First-principles data

formula	symmetry	case	measured	method	volume [Å³ per atom]
Ta2O5	Cmmm	-	Ta2O5 (Pmmm): volume 12.73 Å³/atom (diffraction)	DFT (PBE)	13.8
AgCuS	Cmcm	-1.2% uniaxial strain along [100]	unstrained AgCuS (Cmcm): volume 18.00 Å³/atom (diffraction)	DFT (r2SCAN)	18.3